NbVW2 (space group P2/m), -2.4% uniaxial strain along [010] by DFT (PBE) -> calculated band-gap energy 0.00 eV
SnGe<sub>2</sub>Si<sub>3</sub>N<sub>8</sub> (space group No. 5), (001) biaxial strain, ε = -2.4% by HSE06@PBE -> calculated band-gap energy 3.78 eV
ScMn<sub>5</sub>Sn<sub>2</sub>C<sub>2</sub> (space group No. 139) by DFT-LDA -> magnetic moment per atom 0.97 μ_B/atom
CuInF<sub>2</sub>Cl<sub>2</sub> (space group No. 99) by DFT-LDA (remark: doubtful) -> softest optical mode frequency at q = 0 (negative if unstable) 29.63 cm^-1
SrCaRu<sub>2</sub>O<sub>6</sub> (space group No. 44) by LDA+U -> density of states N(E) averaged over approximately E<sub>F</sub> ± 0.2 eV 0.839 states/eV per atom, degree of spin polarisation around E<sub>F</sub> -2.78 %, maximum site-projected spin moment 0.713 μ_B
Bi<sub>2</sub>SiWO<sub>8</sub> (space group No. 6) by DFT-LDA -> hole conductivity effective mass (directional harmonic mean) 1.207 m_0
NiPt (space group No. 221) by EAM (force field) (remark: doubtful: the cell is unstable against strain in DFT) -> incompressibility 207 GPa
HfGe<sub>2</sub>SiO<sub>8</sub> (space group No. 21) by DFT (PBE) -> calculated band-gap energy 2.81 eV
VOSe (space group No. 65), uniaxial [100] strain of -3.6%, laterally clamped by DFT (PBEsol) -> mean nearest-neighbour distance 2.061 Å, shortest Se nearest-neighbour distance 2.430 Å, longest Se–neighbour distance in the first coordination sphere 2.513 Å
GeSn<sub>2</sub>N<sub>4</sub> (space group No. 11), uniaxial [001] strain of +3%, laterally clamped by r2SCAN meta-GGA (remark: doubtful) -> hole conductivity effective mass (directional harmonic mean) 4.356 m_0
hexagonal MnNiGe (space group P63/mmc), -1% biaxial strain in the (0001) plane by SevenNet-l3i5 (machine-learned potential) -> total energy per atom referenced to zero strain 2.899 meV per atom, average in-plane stress (tensile positive) -3.799 GPa
MnZnSb<sub>2</sub>O<sub>7</sub> (space group No. 5), uniaxial [010] strain of -1.6% by DFT (PBE) -> mean atomic volume 14.9 Å3/atom
Ti2Ga (space group P63/mmc), at 7.5 GPa by DFT-LDA (remark: without LO-TO splitting) -> highest phonon wavenumber at q = 0 (without LO–TO splitting) 328 cm^-1
ScGe2BiSe5 (space group P3m1), +2% biaxial strain in the (0001) plane, other dimensions held by rev-vdW-DF2 -> mean nearest-neighbour distance 2.714 Å, shortest Bi nearest-neighbour distance 2.840 Å, longest Bi–neighbour distance in the first coordination sphere 3.154 Å
cuprite cuprous oxide, +2.4% (111) biaxial strain, out-of-plane dimension fixed by rigid-ion Morse (force field) -> total energy per atom referenced to zero strain 10.21 meV per atom, average in-plane stress (tensile positive) 4.941 GPa
cubic Ag2O (space group Pn-3m) by PET-OMat-S (machine-learned potential) -> C<sub>11</sub> 69.49 GPa, C<sub>12</sub> 74.29 GPa, C<sub>44</sub> 3.53 GPa
TaNb3Bi4 (space group Pmm2) by PET-MAD-S 1.6 (machine-learned potential) (remark: without LO-TO splitting) -> highest phonon wavenumber at q = 0 (without LO–TO splitting) 228 cm^-1
WSO<sub>6</sub> (space group No. 123) by PET-OMAD-S (machine-learned potential) -> polycrystalline shear modulus in the Voigt-Reuss-Hill approximation 130.3 GPa, modulus of elasticity (Hill average) 314.8 GPa, C<sub>11</sub> 519.5 GPa, C<sub>12</sub> 23.50 GPa, C<sub>13</sub> 0.12 GPa, C<sub>33</sub> 529.2 GPa
Mo<sub>4</sub>SSe<sub>3</sub>Te<sub>4</sub> (space group No. 6), uniaxial [010] strain of -2.4% by rev-vdW-DF2 -> mean atomic volume 22.4 Å3/atom
tantalum (space group No. 229) by MS2 -> density of states N(E) averaged over approximately E<sub>F</sub> ± 0.2 eV 1.287 states/eV per atom, avg. Fermi velocity v<sub>F</sub> 6.220 10⁵ m/s
hexagonal nickel selenide, +2% (0001) biaxial strain, out-of-plane dimension fixed by DFT (PBE) -> density of states N(E) averaged over approximately E<sub>F</sub> ± 0.2 eV 0.772 states/eV per atom, total energy per atom referenced to zero strain 9.872 meV per atom, average in-plane stress (tensile positive) 5.026 GPa
wurtzite aluminum nitride (space group No. 186) by DFT (PBE) (remark: without LO-TO splitting) -> highest phonon wavenumber at q = 0 (without LO–TO splitting) 706 cm^-1 [expt.: AlN (F-43m): highest zone-centre phonon 646 cm⁻¹ (film, infrared spectroscopic ellipsometry)]
TeMoO<sub>6</sub> (space group No. 123), at the lattice parameters of WMoO<sub>6</sub> by LAK (remark: doubtful) -> density of states N(E) averaged over approximately E<sub>F</sub> ± 0.2 eV 0.032 states/eV per atom
WZ indium phosphide by HSE06 hybrid DFT -> calculated band-gap energy 1.10 eV [expt.: InP (P63mc): band gap 1.42 eV (nanostructure, 300 K, photoluminescence)]
cubic perovskite SrNbO3 (space group Pm-3m), -1.5% uniaxial strain along [110], other dimensions held by DFT-LDA (remark: doubtful) -> density of states N(E) averaged over approximately E<sub>F</sub> ± 0.2 eV 0.222 states/eV per atom
ordered Si<sub>0.5</sub>Ge<sub>0.5</sub> (space group No. 156), uniaxial [11-20] strain of +1.2% by DFT (PBEsol) (remark: without LO-TO splitting) -> highest phonon wavenumber at q = 0 (without LO–TO splitting) 476 cm^-1 [expt.: Si0.5Ge0.5 (diamond-type random alloy, Fd-3m): highest zone-centre phonon 490 cm⁻¹ (film, 300 K, Raman scattering)]
BaCaNb2O6 (space group P4/mmm), +2.25% uniaxial strain along [100] by DFT (PBEsol) -> density of states N(E) averaged over approximately E<sub>F</sub> ± 0.2 eV 0.243 states/eV per atom, total energy per atom referenced to zero strain 5.195 meV per atom, uniaxial tensile stress (negative in compression) 5.742 GPa
Fe<sub>6</sub>ZnSi (space group No. 10) by WC -> density of states N(E) averaged over approximately E<sub>F</sub> ± 0.2 eV 0.645 states/eV per atom, degree of spin polarisation around E<sub>F</sub> -1.16 %, maximum site-projected spin moment 2.492 μ_B
monoclinic silver orthovanadate, (001) biaxial strain, ε = -1.5% by DFT (PBEsol) (remark: doubtful) -> average high-frequency dielectric constant 7.193, polarization-averaged long-wavelength refractive index 2.682
MoN (space group P63/mmc), +0.8% biaxial strain in the (10-10) plane by PET-OMat-S (machine-learned potential) -> total energy per atom referenced to zero strain 2.946 meV per atom, average in-plane stress (tensile positive) 5.651 GPa
Hf3CN2 (space group C2/m), C2/m order with 39% unlike pairs by SCAN (remark: doubtful: it includes the strain energy of another functional's geometry) -> energy difference ΔE with respect to the C2/m arrangement having 44% dissimilar-atom pairs 6.762 meV per atom
Ru<sub>3</sub>ZrN<sub>4</sub> (space group No. 12) by PET-MAD-S 1.6 (machine-learned potential) -> mean atomic volume 10.2 Å3/atom